We ran GGA-PBEsol on alpha-Zn2V2O7 (C2/c) (uniaxial strain ε = -1% along [001]) and found that its computed smallest direct gap is 2.548 eV.
When orthorhombic Sc2InN3 (Immm) (uniaxial strain ε = +1% along [100]) is calculated with MS0, the energy relative to the unstrained cell is 1.092 meV/atom and the uniaxial stress, positive in tension is 3.555 GPa.
When rhombohedral CdZn3Te4 (R3m) (uniaxial strain ε = +3% along [11-20]) is calculated with TM, the computed smallest direct gap is 1.133 eV.
We ran HSE on orthorhombic In3AlP3As (Pmm2) and found that its lowest optical phonon at the zone centre (negative if imaginary) is 59.35 cm⁻¹.
We ran rMS-RPBEl on Ra4BiP3H4 (R3m) and found that its electron effective mass is 0.52 electron masses.
We ran GGA-PBEsol on monoclinic AgIn2Sn (Cm) and found that its mean Fermi velocity is 9.456 10⁵ m/s, its Drude plasma energy (mean over directions) is 8.497 eV and its resistivity times mean free path, ρλ (mean over directions) is 8.466 10⁻¹⁶ Ω m².
When SrTiF6 (R-3m) (-2.25% biaxial strain in the (0001) plane, other dimensions held) is calculated with GGA-PBEsol, the lowest optical phonon at the zone centre (negative if imaginary) is -63.57 cm⁻¹, the mean electronic relative permittivity is 2.741, the long-wavelength refractive index (mean over directions) is 1.656 and the birefringence (extraordinary less ordinary index) is 0.042.
When wurtzite InP (P63mc) is calculated with GW (G₀W₀@r2SCAN), the computed band gap is 1.43 eV. Measurements on InP (P63mc) find a band gap of 1.42 eV (nanostructure, 300 K, photoluminescence).
When A15 Ti3Ir (Pm-3n) is calculated with GGA-PBEsol, the lowest optical phonon at the zone centre (negative if imaginary) is 111.3 cm⁻¹.
We ran GGA-PBEsol on Ag2HgPbS2TeSe (P1) and found that its lowest optical phonon at the zone centre (negative if imaginary) is 25.84 cm⁻¹.
We ran GGA-PBEsol on tetragonal Ca3Sc2O6 (I4/mmm) (lattice parameters set to Ca3Al2O6 values) and found that its static dielectric constant is 69.5.
When B4 MgSe (uniaxial strain ε = +1.5% along [1-100]) is calculated with r²SCAN, the lattice constant a is 4.257 Å, the lattice constant c is 6.777 Å, the density is 3.260 g/cm³, the mean distance to the nearest neighbour is 2.574 Å, the shortest distance from Mg to its first shell of neighbours is 2.574 Å and the longest distance from Mg to its first shell of neighbours is 2.580 Å. When unstrained MgSe (cubic) is measured, the density is 4.2 g/cm³. When unstrained MgSe (hexagonal, P63mc) is measured, a = 4.145, c = 6.723 Å.
When Ag4Cd (Immm) (on the lattice of Ag4Zn) is calculated with PET-MAD-S 1.6 (machine-learned potential) (remark: without LO-TO splitting), the highest zone-center phonon is 172 cm⁻¹.
When BaGeP (P-6m2) is calculated with PBEsol+D3(BJ), the volume is 24.9 Å³ per atom.
We ran CAM-B3LYP on CdHg2ZnS4 (P3m1) and found that its computed band gap is 3.77 eV.
When tetragonal Ca2SrTi2O7 (I4/mmm) is calculated with AM05, the electron effective mass is 0.57 electron masses.